compound & symmetry & system & theory & result & lab value \\
\hline
rutile HfO2 & P42/mnm & - & MS2 & calculated energy band gap 4.0 eV & HfO2 (amorphous): band gap = 5.7 eV (electron energy loss spectroscopy) \\
K2BaCo2F8 & #166 & - & PBE+U & enthalpy of formation -2.9 eV atom⁻¹ & - \\
Mg6CuSb & Amm2 & - & r2SCAN meta-GGA & enthalpy of formation 0.0 eV atom⁻¹ & - \\
Li3CoNi4O8 & #12 & - & PBE+U & enthalpy of formation -1.5 eV atom⁻¹ & - \\
Cs2PtI6 & #225 & +2.4% biaxial strain in the (001) plane, other dimensions held & HSE06@PBE & calculated energy band gap 1.4 eV & unstrained Cs2PtI6 (Fm-3m): optical gap = 1.3 eV (powder, UV-vis-NIR with integrating sphere) \\
MgCd2S3 & #44 & - & PBE0@PBE & calculated minimum direct energy gap 3.448 eV & - \\
PtCuAl & #216 & - & PET-OMat-S (machine-learned potential) & bulk modulus 131 GPa & - \\
CuNbO3 & Cc & - & DFT (PBEsol) & atomic volume 11 Å3/atom & CuNbO3 (C2/m): volume = 13.54 Å³/atom (diffraction) \\